First-principles data

At the DFT (PBEsol) level, CdScPS in R3m, rhombohedral shows an electron effective mass of 0.25 m0.

At the HSE06+BSE level, AgBC4N4 in P-43m, cubic ((001) plane strained biaxially by +1.6%, remaining dimensions unchanged) shows a ground-state direct-exciton binding energy of 1.910 eV, a lowest bright exciton energy of 4.434 eV, an absorption edge at α = 10 μm⁻¹ of 4.289 eV, a reflectance at 589 nm of 5.733 % and a refractive index at 589 nm of 1.630.

At the DFT (PBEsol) level, TaNb2Co2Al7 in Cm, monoclinic (uniaxial strain ∥ [010]: +1.5%) shows a cell volume per atom of 14.9 Å^3/atom.

According to DFT (PBEsol), K2Pb2AsP in R3m has an E_form of -0.28 eV per atom.

At the SevenNet-l3i5 (machine-learned potential) level, NiPd3Ge4 in Pm, monoclinic shows a GH of 25.71 GPa, a Young's modulus (Voigt–Reuss–Hill average) of 72.08 GPa, a νH of 0.402, a longitudinal sound velocity vl (polycrystalline) of 4.241 km s⁻¹, a speed of sound (shear waves, polycrystal) of 1.717 km s⁻¹ and an elastic Debye temperature θD of 230.2 K.

According to HSE06 hybrid DFT, YCuSTe in R-3m, rhombohedral has a theoretical lowest direct bandgap of 2.111 eV.

At the r2SCAN meta-GGA level, RhFeBi2O8 in Cmmm, orthorhombic shows a density of 7.980 g cm⁻³, a mean nearest-neighbour distance of 2.025 Å, an a of 6.638 Å, a cell length b of 6.725 Å, a c of 6.569 Å and an average of the 6 shortest interatomic distances from the Rh site of 2.023 Å.

According to MS2, ordered W0.5Mo0.5O3 in R3m, rhombohedral ((0001) plane strained biaxially by -1.5%, remaining dimensions unchanged) has an electron effective mass of 0.75 m0.

According to DFT (PBEsol), ScZrCoZn in P4mm has an electronic DOS in a window of about ±0.2 eV centered on the Fermi energy of 0.884 states/eV per atom, an avg. Fermi velocity vF of 2.627 10⁵ m/s, a spin polarisation in the vicinity of the Fermi level of -7.03 % and a max. atomic spin moment ms of 0.478 μ_B.

Measurements on NiO (R-3m) find a band gap of 4.0 eV (powder, O K-edge x-ray emission and absorption). At the HSE06 hybrid DFT level, NiO in R-3m, rhombohedral shows a theoretical VBM–CBM gap of 4.65 eV.

At the r2SCAN meta-GGA level, RuCu3Al5 in I-4m2, tetragonal (uniaxial strain ∥ [100]: +1.2%) shows a c of 17.57 Å, a density of 5.078 g cm⁻³, a mean nearest-neighbour distance of 2.427 Å, a shortest Al–X distance (X in the first shell) of 2.403 Å, a longest Al–neighbour distance in the first coordination sphere of 3.031 Å and a mean lateral strain ε_lat of -0.363 %.

According to DFT (PBEsol), BaPdO3 in P6_3/mmc, hexagonal has an E_form of -1.54 eV per atom.

According to HSE06 hybrid DFT, SrCa3Pt2Pd in R-3m (R-3m order with 50% unlike pairs) has an electronic DOS in a window of about ±0.4 eV centered on the Fermi energy of 0.270 states/eV per atom.

According to r2SCAN-L, Pt2NiZn in Pmmm, orthorhombic (FM) has a net spin moment of 0.29 μ_B/atom.

According to vdW-DF-C09, Co2CrGaO6 in R3, rhombohedral (-1.6% (0001) biaxial strain) has a theoretical VBM–CBM gap of 0.31 eV.

At the r2SCAN meta-GGA level, FeB-type ZrGe shows an a of 7.099 Å, a cell length b of 3.919 Å, a c of 5.405 Å, a density of 7.239 g cm⁻³, a mean nearest-neighbour distance of 2.700 Å and a shortest Zr–X distance (X any atom) of 2.748 Å.